Computed values

wurtzite CdTe [P63mc] was studied in r2SCAN+rVV10, where its cell volume per atom equals 34.7 A^3/atom. Experiment gives CdTe (F-43m) a volume of 34.01 Å³/atom (diffraction).